First-principles data

Formula & Symmetry & Case & Method & Result & measured \\
\hline
ilmenite BiAgO$_{3}$ & - & - & GGA-PBEsol & density of states within about 0.4 eV of the Fermi level 0.683 states/eV per atom & - \\
chalcopyrite MgSiP$_{2}$ & - & neutral vacant P site, 32-atom host supercell & GGA-PBEsol & largest shift of a host atom 0.381 Å & - \\
InCr$_{2}$(110) slab & I4/mmm, #139 & 8.5 Å slab & r²SCAN+rVV10 & density of states within about 0.2 eV of the Fermi level 0.603 states/eV per atom & - \\
MgTe & - & (10-10) film, about 7 Å thick, with S for the outermost Te & HSE & ionization energy 5.90 eV & - \\
rock-salt ZrN & Fm-3m & (001) surface, 4.6 Å film & RPBE & work function 1.74 eV & ZrN (Fm-3m): work function = 3.9 eV \\
Al$_{2}$Ni$_{3}$Be(010) slab & Cmmm, #65 & 12.0 Å slab & PW91 & work function 4.51 eV & - \\
Ti2HfCN2 & P-3m1 & (10-10) surface, 8.0 Å film & GGA-PBEsol & surface energy 3.23 J/m² & - \\
4H-SiC & P63mc & (10-10) surface, 5.3 Å film, hydrogen-capped & HSE06@PBE & calculated band gap 4.21 eV & bulk SiC (4H, P63mc): band gap = 3.26 eV (indirect) \\
ordered Sn$_{0.125}$Si$_{0.875}$ & Pm, #6 & neutral vacant Si site (site 2 of 7), -1% biaxial strain in the (001) plane ({10-10} of the parent hexagonal lattice), 32-atom supercell & GFN1-xTB (tight binding) & calculated gap between filled and empty levels 0.000 eV & - \\
CoMnTi$_{2}$(110) slab & P4/mmm, #123 & 4.2 Å slab & GGA-PBE & mean distance to the nearest neighbour 2.415 Å; distance between the film's outermost nuclei 2.261 Å; shortest distance between two atoms 2.407 Å & - \\
SnAlY$_{2}$Ge$_{2}$(100) slab & C2/m, #12 & 5.2 Å slab & GGA-PBE & density of states within about 0.2 eV of the Fermi level 0.390 states/eV per atom & - \\
CaMg2Bi2 & P-3m1 & - & GGA-PBE & lattice constant a 4.790 Å; lattice constant c 7.721 Å; density 5.484 g/cm³; mean distance to the nearest neighbour 3.024 Å; shortest distance between two atoms 2.949 Å & a = 4.733, c = 7.678 Å (CaAl2Si2 type, trigonal, 300 K, neutron powder diffraction), density = 5.8 g/cm³ (Al2CaSi2 type, direct density measurement) \\